Compound	Symmetry	System	experimental value	Functional	Computed E_gap [eV]
cubic SrLaZnIn	F4̄3m	-	-	r2SCAN	0.00
monoclinic Au₂ZnSnSe₃S	Cm	-	-	HSE06	0.50
orthorhombic Ta₂AlCo₅	C222	-1.2% uniaxial strain along [100]	-	OFR2	0.00
cubic IrSn₂	Fm3̄m	-	band gap = 0 eV (a metal, no gap)	vdW-DF3-opt1	0.00
tetragonal Cd₂SnSiP₄	I4̄	+2.4% biaxial strain in the (110) plane	-	HISS+SOC	2.05
alpha-zirconium	-	-	band gap = 0 eV (a metal, no gap)	sX-LDA	0.00
CdAl4As4S	R3m	-	-	HSE06	2.27
orthorhombic Ga₃P₂Sb	Imm2	-	Ga3P2Sb (alloy, F-43m): band gap = 1.65 eV (film)	LDA	0.65
BeCdZnS3	Cm	-	-	DD-r2SCANH	3.87
L12 Fe₃Ga	-	+2% biaxial strain in the (001) plane	-	HSE06	0.00
orthorhombic Y₂Sc	Cmcm	-	-	SG4	0.00
tetragonal La₄Zn	I4/mmm	-	-	r2SCAN+SOC	0.00
monoclinic Lu₄Se₅S	Pm	-	-	DD-RSH-CAM	2.79
Hf2ZrC	C2/m	-	-	vdW-DF3-opt2	0.00
trigonal Ta₂Si₃C₅	P3m1	-0.75% uniaxial strain along [0001]	-	HSE06	0.00
hexagonal YTlSe₂	P6₃/mmc	-	-	r2SCAN	1.54
triclinic Ag₂AlInSeS₃	P1	-	-	HSE06	2.09
tetragonal TaNbZn₂	P4/mmm	-	-	HSE06	0.00
rhombohedral TiHf₄	R3̄m	on the lattice of TiTa4	-	PBEsol	0.00
tetragonal CuAgB₂S₄	I4̄	-	-	TASK	2.57
Sr2GaGe	Amm2	on the lattice of Ca2GaGe	-	r2SCAN	0.00
Ca2ZnTe3	P6322	-	-	HSE12	0.38
tetragonal Mg₂CdZn₂Se₅	I4̄m2	-	-	HSE06	2.46
Sc4CB	P2/m	on the lattice of Sc4CN	-	HSE06	0.00
Ba2SnPbO6	C2/m	-	-	HSE06	1.42
rhombohedral BaCaS₂	R3̄m	on the lattice of SrCaS2	-	HSE06	2.79
AgAl	P4mm	-	-	HSE06	0.00
rock-salt ZnO	Fm-3m	-	ZnO (phase not stated): band gap = 3.35 eV (bulk literature value)	DSH	3.37
hexagonal CsNaSe	P6̄m2	-	-	HSE06	2.56
zinc orthosilicate phase II	-	-	Zn2SiO4 (willemite, R-3): band gap = 5.4 eV	Hartree-Fock	13.79
orthorhombic dicadmium stannate	-	-	-	DD-r2SCANH	2.82
Cd2AsI	I-42d	-	-	r2SCAN+D3(BJ)	1.09